Simulation summary

Q: What does optB88-vdW give for tetragonal AgPd5Si (P4/mmm)?
A: The average volume per atom is 15.8 Å³/atom.

Measurements on ZnS (F-43m) find a cohesive energy of 609 kJ/mol (zinc blende).
Q: What does AFQMC give for zinc-blende ZnS (F-43m)?
A: The cohesive energy per atom is 3.204 eV/atom.

Q: What does PET-OMat-S (machine-learned potential) give for R-Nb2O5 (C2/m)?
A: The wavenumber of the lowest-lying optical phonon at the Brillouin zone centre (negative if imaginary) is 117.1 cm^-1.

Experiment gives unstrained LiNZn (F-43m) a volume of 9.67 Å³/atom (diffraction).
Task: estimate the SCAN result for Nowotny–Juza LiNZn (uniaxial [111] strain of +0.5%).
Answer: average volume per atom 9.6 Å³/atom

Task: estimate the PET-OMat-S (machine-learned potential) result for Ge3C4 (R3m).
Answer: average volume per atom 11.9 Å³/atom

Q: What does DFT (r2SCAN) give for monoclinic Hg2MgSSeTe (P21)?
A: The formation energy from the elements is -0.60 eV/atom.

Q: What does DFT-PBEsol give for orthorhombic CdGa3Mg2Sc6 (Cmmm)?
A: The formation energy from the elements is -0.41 eV/atom.

Task: estimate the PBEsol+DMFT result for tetragonal Mn3NPt (P-4m2).
Answer: computed E_gap 0.00 eV

Task: estimate the DFT (r2SCAN) result for half-Heusler HfPbPt.
Answer: hole effective mass (harmonic mean over directions) 0.246 m_e

Q: What does DFT (LDA) give for NaKZnS2 (P3m1) (remark: doubtful: it includes the strain energy of another functional's geometry)?
A: The formation energy from the elements is -0.70 eV/atom.

Q: What does DFT (LDA) give for monoclinic BiO2S4Y3 (Cm) (remark: doubtful: it includes the strain energy of another functional's geometry)?
A: The formation energy from the elements is -2.33 eV/atom.

Task: estimate the DFT (r2SCAN) result for rhombohedral ordered Cs0.5Rb0.5SnBr3 (R32).
Answer: formation energy from the elements -1.44 eV/atom

Task: estimate the DFT-PBEsol result for tetragonal CdS3Zn2 (I-4m2) (+3% isotropic strain within the (001) plane).
Answer: strain energy 7.805 meV/atom and mean in-plane stress (negative in compression) 2.048 GPa

Q: What does SevenNet-0 (machine-learned potential) give for CsNaCrCl6 (P312)?
A: The average volume per atom is 32.8 Å³/atom.

Task: estimate the rVV10 result for SnPbSeTe (P63mc) (on the lattice of SnCdSeTe) (remark: without LO-TO splitting).
Answer: ω_max(Γ) 173 cm^-1

Task: estimate the SevenNet-0 (machine-learned potential) result for SmYO2Br2 (Imma) (remark: doubtful: it relaxed to a cell whose proportions differ from the given one's by over 8%).
Answer: average volume per atom 23.8 Å³/atom